Simulation summary

Al2 Ir1 Rh1 (Fm-3m); LDA; atomic volume: 13.1 Å³ per atom
Ca2BiBr (R-3m); LDA; atomic volume: 30.5 Å³ per atom
WRuAg2 (I-4m2); HSE12s; atomic volume: 15.3 Å³ per atom
In4Sb3Se (I-42m); PBEsol; atomic volume: 34.4 Å³ per atom
wurtzite CdTe (P63mc), -1% uniaxial strain along [0001]; SCAN; atomic volume: 34.7 Å³ per atom [expt.: unstrained CdTe (F-43m): volume 34.01 Å³/atom (diffraction)]
Ir3CuAl4 (P4/mmm); SevenNet-0 (machine-learned potential); atomic volume: 13.6 Å³ per atom
Cd3 Hg1 Se5 Te1 Zn2 (Cm); r²SCAN; atomic volume: 27.8 Å³ per atom
La1 Mg2 S3 (P-3m1); r²SCAN; atomic volume: 20.3 Å³ per atom
Rb3KI4 (Cmmm), -1% biaxial strain in the (001) plane; r²SCAN+D3(BJ)-ATM; atomic volume: 47.4 Å³ per atom
Sn3GeO8 (P-4m2), -2% biaxial strain in the (110) plane; r²SCAN; atomic volume: 12.6 Å³ per atom
Al1 As1 B3 N3 (Cm); PET-OMat-S (machine-learned potential); atomic volume: 10.6 Å³ per atom
Ge3 Nb2 (I4/mmm); LDA; atomic volume: 15.8 Å³ per atom
Bi1 I6 In1 Rb2 (R-3); r²SCAN; atomic volume: 48.6 Å³ per atom
Cs2H2STe (Pm); PBEsol; atomic volume: 34.3 Å³ per atom
Cd7 Se4 Te3 (R3m); MACE-MPA-0 (machine-learned potential); atomic volume: 25.9 Å³ per atom
As1 Nb1 S1 (Immm); PBEsol; atomic volume: 17.0 Å³ per atom
In1 Pd1 Sc1 (Cmcm); r²SCAN; atomic volume: 19.0 Å³ per atom
H5 In1 K2 (P4/mmm); MS2; atomic volume: 17.6 Å³ per atom
I3 P1 Zn3 (Pm); PET-OMAD-S (machine-learned potential); atomic volume: 28.8 Å³ per atom
Bi1 In2 Sb1 Te6 (Pm), -1.5% equibiaxial strain in (001); rVV10; atomic volume: 33.5 Å³ per atom
TaTiSi (I4/mmm); HSE06; atomic volume: 15.5 Å³ per atom
ordered YAgSe1.5S0.5 (Cm), at 4 GPa; r²SCAN; atomic volume: 23.3 Å³ per atom
La1 Lu1 Nb2 S8 (I-4); r²SCAN; atomic volume: 23.6 Å³ per atom
Cd1 Mn1 Se2 (Pmm2); r²SCAN (remark: not the ground state); atomic volume: 27.2 Å³ per atom